NbTiO4 (space group P21/c) | MACE-MPA-0 (machine-learned potential) | G$_{Hill}$: 72.22 GPa | modulus of elasticity (Hill average): 192.4 GPa | total-energy difference E − E_P4/mmm: -179.9 meV/atom | Poisson's ratio from the Hill-averaged bulk and shear moduli: 0.332 | polycrystalline longitudinal sound velocity: 7.657 km/s | shear sound speed (polycrystalline): 3.838 km/s
IrCoMo (space group Imma) | SevenNet-l3i5 (machine-learned potential) | G$_{Hill}$: 106.3 GPa | modulus of elasticity (Hill average): 280.9 GPa | Poisson's ratio from the Hill-averaged bulk and shear moduli: 0.321 | polycrystalline longitudinal sound velocity: 5.377 km/s | shear sound speed (polycrystalline): 2.759 km/s | Debye temperature from elastic wave velocities: 383.9 K
ZnSiO$_3$ (space group C2/m) | DFT-PBE | G$_{Hill}$: 60.20 GPa | modulus of elasticity (Hill average): 161.0 GPa | Poisson's ratio from the Hill-averaged bulk and shear moduli: 0.337 | polycrystalline longitudinal sound velocity: 7.167 km/s | shear sound speed (polycrystalline): 3.551 km/s
GaIn$_3$Sb$_4$ (space group P-43m) | DFT (LDA) | G$_{Hill}$: 23.35 GPa | modulus of elasticity (Hill average): 60.34 GPa | elastic constant C$_{11}$: 69.99 GPa | elastic constant C$_{12}$: 37.46 GPa | elastic constant C$_{44}$: 29.77 GPa | Poisson's ratio from the Hill-averaged bulk and shear moduli: 0.292
zinc-blende InSb | r2SCAN+D3(BJ) | G$_{Hill}$: 22.91 GPa | modulus of elasticity (Hill average): 58.79 GPa | elastic constant C$_{11}$: 65.35 GPa | elastic constant C$_{12}$: 35.07 GPa | elastic constant C$_{44}$: 30.24 GPa | Poisson's ratio from the Hill-averaged bulk and shear moduli: 0.283 [measured: shear modulus 22.1 GPa (isotropic average of measured elastic constants), Young's modulus 61.9 GPa (zincblende, isotropic polycrystal average), C11 66.52 GPa, C12 36.45 GPa (zincblende), C44 30.19 GPa (zincblende, single crystal, 298 K, adiabatic), Poisson's ratio 0.298 (isotropic average of measured elastic constants)]
Ga$_3$InTe$_2$Se$_2$ (space group P3m1) | PET-OMat-S+D3(BJ) (machine-learned potential) | G$_{Hill}$: 15.09 GPa | modulus of elasticity (Hill average): 38.36 GPa | elastic constant C$_{11}$: 69.40 GPa | elastic constant C$_{12}$: 21.57 GPa | elastic constant C$_{13}$: 12.59 GPa | elastic constant C$_{33}$: 35.65 GPa
Sn$_3$Cu$_2$Ag$_{10}$Sb (space group Pm) | MACE-MPA-0 (machine-learned potential) | G$_{Hill}$: 15.92 GPa | modulus of elasticity (Hill average): 44.36 GPa | Poisson's ratio from the Hill-averaged bulk and shear moduli: 0.393 | polycrystalline longitudinal sound velocity: 3.111 km/s | shear sound speed (polycrystalline): 1.308 km/s | Debye temperature from elastic wave velocities: 165.7 K
Sc4YN5 (space group R-3m) | SevenNet-l3i5+D3(BJ) (machine-learned potential) | G$_{Hill}$: 137.5 GPa | modulus of elasticity (Hill average): 333.0 GPa | elastic constant C$_{11}$: 367.5 GPa | elastic constant C$_{12}$: 97.87 GPa | elastic constant C$_{13}$: 103.9 GPa | elastic constant C$_{33}$: 383.6 GPa